{"compound": "Mg3SeTe2", "space_group": "Cm", "method": "evGW0@r²SCAN", "calculated band gap E_g [eV]": 3.87}
{"compound": "Cs2PbCl2Br2(001) surface", "space_group": "I4/mmm, tetragonal", "system": "8.9 Å film", "method": "DFT-PBEsol", "electron affinity (EA) [eV]": 2.63}
{"compound": "ZrTiSi", "space_group": "P4/nmm, tetragonal", "method": "PET-OMAD-S (machine-learned potential)", "G_H [GPa]": 59.47, "polycrystalline Young's modulus (Hill) [GPa]": 153.6, "stiffness matrix element C11 [GPa]": 160.2, "stiffness matrix element C12 [GPa]": 117.2, "stiffness matrix element C13 [GPa]": 76.41, "stiffness matrix element C33 [GPa]": 248.5}
{"compound": "MgCuSnS4", "space_group": "Imma", "system": "Sb substituting for Mg, 1 in 4", "method": "MACE-MPA-0 (machine-learned potential)", "substitution energy [eV]": 0.93}
{"compound": "ZrV2Ga4", "space_group": "I4/mmm, tetragonal", "method": "DFT-r2SCAN", "unit cell dimension a [Å]": 6.434, "unit-cell edge length c [Å]": 5.158, "experiment": "a = 6.462, c = 5.207 Å"}
{"compound": "CaInN", "space_group": "P4/nmm, tetragonal", "system": "V_Ca^0, 24-atom cell", "method": "DFT-HSE06", "DOS within ~0.4 eV of E_F [states/eV per atom]": 0.139}
{"compound": "ordered Mg0.8Zn0.2Rh(110) surface", "space_group": "P4/mmm, tetragonal", "system": "8.7 Å film", "method": "rev-vdW-DF2", "work function φ [eV]": 4.68}
{"compound": "ordered ZnSe0.25Te0.75", "space_group": "P3m1, trigonal", "system": "Zn_i^0, 32-atom cell", "method": "PBEsol+U", "total spin magnetic moment of the cell [Bohr magnetons]": 0.001, "largest atomic spin magnetic moment [Bohr magnetons]": 0.000}
{"compound": "Hf4Fe", "space_group": "I4/m, tetragonal", "method": "PET-OMat-S (machine-learned potential)", "frequency of the lowest Γ-point optical mode (negative values denote imaginary frequencies) [cm^-1]": 21.56}
{"compound": "TaW4(100) surface", "space_group": "I4/m, tetragonal", "system": "10.7 Å film", "method": "r²SCAN+SOC", "DOS within ~0.2 eV of E_F [states/eV per atom]": 0.682}
{"compound": "HfZr2Ti2N5", "space_group": "Immm", "system": "(001) surface, 15.6 Å film", "method": "DFT-r2SCAN", "average nearest-neighbor distance [Å]": 2.163, "distance between the top and bottom atomic planes of the slab [Å]": 14.09, "minimum nearest-neighbour distance [Å]": 2.008}
{"compound": "Ca3AuIn3Ge2", "space_group": "P31m, trigonal", "system": "B_i^0, 27-atom cell, from the pure elements", "method": "DFT-PBEsol", "formation energy [eV]": 2.95}
{"compound": "W3VS5Se3", "space_group": "Pm, monoclinic", "system": "W_Se^0 (site 3 of 3), 24-atom cell, from the pure elements", "method": "rVV10", "formation energy [eV]": 3.98}
{"compound": "YPt2Cu2", "space_group": "I4/mmm, tetragonal", "method": "DFT-PBEsol", "DOS within ~0.2 eV of E_F [states/eV per atom]": 0.342, "G_H [GPa]": 36.05, "polycrystalline Young's modulus (Hill) [GPa]": 99.89, "stiffness matrix element C11 [GPa]": 166.8, "stiffness matrix element C12 [GPa]": 118.5, "stiffness matrix element C13 [GPa]": 134.1}
{"compound": "MgPtIn", "space_group": "I4mm", "system": "(100) surface, 15.6 Å film", "method": "BEEF-vdW", "DOS within ~0.2 eV of E_F [states/eV per atom]": 0.276}
{"compound": "Pt2Pd7", "space_group": "P-31m", "system": "(11-20) surface, 4.8 Å film", "method": "DFT-HSE06", "DOS within ~0.2 eV of E_F [states/eV per atom]": 1.028}
{"compound": "CsAuTe(001) surface", "space_group": "Pmma, orthorhombic", "system": "21.8 Å film", "method": "DFT-HSE06", "electron affinity (EA) [eV]": 1.98}
{"compound": "MgVO2", "space_group": "C2/m, monoclinic", "system": "Y_Mg, 1 in 8", "method": "vdW-DF-C09", "remark": "doubtful: it includes the strain energy of another functional's geometry", "substitution energy [eV]": 0.58}
{"compound": "CaPd2Au4", "space_group": "I4/mmm, tetragonal", "method": "DFT-HSE06", "bulk elastic modulus [GPa]": 115}
{"compound": "wurtzite cadmium telluride", "space_group": "P63mc, hexagonal", "method": "DFT-HSE06", "calculated width of the largest electronic gap close to E_F [eV]": 1.608, "calculated occupied-unoccupied gap [eV]": 1.608, "experiment": "CdTe (wurtzite, P63mc): band gap 1.53 eV (nanostructure, micro-photoluminescence)"}
{"compound": "ordered In0.5Al0.5As0.5Sb0.5(110) surface", "space_group": "Pmn21, orthorhombic", "system": "3.7 Å film", "method": "DFT (LDA)", "calculated band gap E_g [eV]": 1.63}
{"compound": "Mn3Co2Ge3", "space_group": "P63/mcm, hexagonal", "method": "DFT-r2SCAN", "DOS within ~0.4 eV of E_F [states/eV per atom]": 0.564, "spin polarisation of the electronic states near the Fermi level [%]": -39.93, "largest atomic spin magnetic moment [Bohr magnetons]": 3.404}
{"compound": "Cu2HgSnSe3S", "space_group": "Cm, monoclinic", "method": "LAK", "remark": "doubtful: it includes the strain energy of another functional's geometry", "ΔH_f [eV per atom]": -0.32}
{"compound": "SnSi5", "space_group": "P3m1, trigonal", "system": "V_Sn^0 (site 2 of 2), 36-atom cell, Sn-rich", "method": "DFT-PBEsol", "remark": "doubtful: a label or description may not fit the structure that was computed", "formation energy [eV]": 0.54}